Computed values

compound & space group & observed & functional & B$_{0}$ [GPa] \\
\hline
VNi$_{3}$Si$_{8}$ & #65 & - & PET-OMat-S (machine-learned potential) & 134 \\
Sn$_{8}$SSe$_{3}$Te$_{4}$ & #12 & - & PET-MAD-S 1.6 (machine-learned potential) & 43 \\
TaNbAl$_{6}$ & #12 & - & PET-OMat-S (machine-learned potential) & 126 \\
W2PtAl5 & P4/mmm & - & PET-OMat-S (machine-learned potential) & 155 \\
LaGa$_{5}$Al$_{2}$O$_{12}$ & #146 & - & MACE-MPA-0 (machine-learned potential) & 184 \\
Hf$_{4}$VC$_{5}$ & #166 & - & SevenNet-l3i5 (machine-learned potential) & 247 \\
GeSi$_{2}$C$_{2}$Sn & #44 & - & PET-OMat-S (machine-learned potential) & 93 \\
Ni$_{4}$SeTe$_{3}$ & #187 & - & MACE-MPA-0 (machine-learned potential) & 99 \\
Co & Fm-3m & bulk modulus 182 GPa (300 K) & DFT-PBE & 215 \\
fluorite TiO$_{2}$ & #225 & TiO2 (rutile, P42/mnm): bulk modulus 222 GPa (K' fixed at 4, high-pressure X-ray diffraction) & DFT-r2SCAN & 275 \\
alpha-Ti$_{3}$C$_{2}$Si & - & bulk modulus 206 GPa (MAX phase) & DFT-r2SCAN & 192 \\
Pb$_{3}$SiS$_{8}$ & #166 & - & PET-OMAD-S (machine-learned potential) & 33 \\